Calculated properties

compound  space group  method  result  experiment
orthorhombic H6Si2O  Cmc21, #36  r2SCAN+D4  density 1.01 g/cm³; energy above competing phases 66 meV/atom  -
LuCo3Be2  P6/mmm  DFT-PBE  density 8.52 g/cm³; energy above competing phases -1 meV/atom; cohesive energy 4.73 eV/atom; states at Fermi level 1.19 per eV per atom  -
cubic hafnium(IV) nitride  -  DFT (r2SCAN)  bulk modulus 216 GPa  bulk modulus 227 GPa (powder, compression measurements)
orthorhombic TaBr2F2  Cmce, #64  r2SCAN+rVV10  computed band gap 0.64 eV  -
GdPt2  Pnma  DFT (r2SCAN)  density 15.17 g/cm³; cohesive energy 6.15 eV/atom; states at Fermi level 0.57 per eV per atom  -
cubic SrVO3  Pm-3m, #221  DFT (r2SCAN)  volume 11.3 Å³ per atom  volume 11.35 Å³/atom (diffraction)
monoclinic NaVO(AsO4)  P21/c, #14  DFT (r2SCAN)  largest atomic moment 0.71 μB; magnetisation 0.00 T; lead of parallel spins over the best other order -3 meV per magnetic atom  -
tetragonal Ti2Al5Si  I-4m2, #119  DFT (r2SCAN)  density 3.56 g/cm³; energy above competing phases 41 meV/atom; cohesive energy 4.40 eV/atom; states at Fermi level 0.35 per eV per atom  -